DFT results

Zn4PbSe5 (space group I4/mmm)
functional: r²SCAN
optical reflectance for 589 nm light: 41.92 %
refractive index at 589 nm: 4.161
optical extinction coefficient at a wavelength of 589 nm: 1.423
refractive index at 193 nm: 1.278
optical extinction coefficient at a wavelength of 193 nm: 2.061

PbZn3CdO6 (space group R3m)
functional: SevenNet-l3i5 (machine-learned potential)
heat of formation: -1.12 eV/atom

Al4CdSb4Se (space group R3m), +2.4% uniaxial strain along [11-20]
functional: TASK
direction-averaged hole mass m_h (harmonic mean): 0.271 mₑ

Sn2ZnHgSb4 (space group Aem2)
functional: MACE-MPA-0 (machine-learned potential)
cell volume per atom: 34.1 Å3/atom

NbP2 (space group C2/m), -1% biaxial strain in the (010) plane
functional: GGA-PBEsol
cell volume per atom: 15.4 Å3/atom

Ni3Sb (space group P63/mmc), at 15 GPa
functional: r²SCAN
length of lattice vector a: 5.114 Å
c lattice constant: 4.145 Å
volumetric mass density: 10.54 g/cm^3
average nearest-neighbour interatomic distance: 2.508 Å
smallest first-neighbour distance of antimony: 2.557 Å
maximum first-shell bond length around antimony: 2.566 Å

TiAg3NaTe4 (space group P-43m)
functional: r²SCAN
length of lattice vector a: 6.583 Å
volumetric mass density: 5.268 g/cm^3
average nearest-neighbour interatomic distance: 2.742 Å

AgYSTe (space group R-3m), on the lattice of YAuSTe
functional: r²SCAN+rVV10
direction-averaged hole mass m_h (harmonic mean): 0.191 mₑ

Zn3Pb2STe4 (space group R3m), on the lattice of Cd2Zn3STe4
functional: optPBE-vdW
conduction-band effective mass: 0.58 mₑ

ZrS2, 2D form
functional: r²SCAN
average nearest-neighbour interatomic distance: 2.570 Å
z_max − z_min of the atomic positions: 2.873 Å
length of lattice vector a: 3.691 Å
average distance from the Zr site to its 6 nearest neighbors: 2.570 Å

SrCa3S4 (space group Cmmm)
functional: HSE
theoretical band-gap energy: 3.42 eV

AlAg2BaSe4 (space group I-42m), on the lattice of BaAg2InSe4
functional: r²SCAN
average nearest-neighbour interatomic distance: 2.619 Å
average distance from the Al site to its 4 nearest neighbors: 2.415 Å

Cs2ZnSi (space group Cmcm), -3% biaxial strain in the (001) plane
functional: r²SCAN
remark: doubtful
conduction-band effective mass: 0.59 mₑ

Zn4SSe2Te (space group Pmm2), at 4 GPa
functional: PET-MAD-S 1.6 (machine-learned potential)
cell volume per atom: 21.9 Å3/atom

Al6IrNiPt2 (space group P3m1)
functional: r²SCAN
electronic DOS in a window of about ±0.2 eV centered on the Fermi energy: 0.274 states/eV per atom

BaHfN2 (space group P4/nmm)
functional: HLE17
remark: doubtful
conduction-band effective mass: 0.37 mₑ

InCr2TaB4 (space group Pmmm)
functional: GGA-PBEsol
heat of formation: -0.41 eV/atom

Al4NiTi (space group F222)
functional: r²SCAN
length of lattice vector a: 4.864 Å
b-axis lattice constant: 8.122 Å
c lattice constant: 8.985 Å
volumetric mass density: 4.014 g/cm^3
average nearest-neighbour interatomic distance: 2.635 Å

TiZr2S3Se3 (space group R3), -0.5% uniaxial strain along [11-20]
functional: PET-MAD-S 1.6+D3(BJ) (machine-learned potential)
cell volume per atom: 22.7 Å3/atom

Cu2Pb2PBi3 (space group C2)
functional: PET-MAD-S 1.6 (machine-learned potential)
heat of formation: 0.18 eV/atom

HfO2 (space group Pbca)
functional: r²SCAN
cell volume per atom: 12.9 Å3/atom
experiment: volume 11.04 Å³/atom (diffraction)

As4S3Te3, sheet, +1.5% biaxial strain in its plane
functional: HSE06@PBE
remark: doubtful
E_vac − E_VBM: 6.18 eV

Bi4SSe5 (space group C2/m)
functional: HSE
theoretical minimum direct band gap: 0.800 eV

GaTa2Se2 (space group R-3m), -1.5% biaxial strain in the (0001) plane
functional: LDA
electronic DOS in a window of about ±0.2 eV centered on the Fermi energy: 0.446 states/eV per atom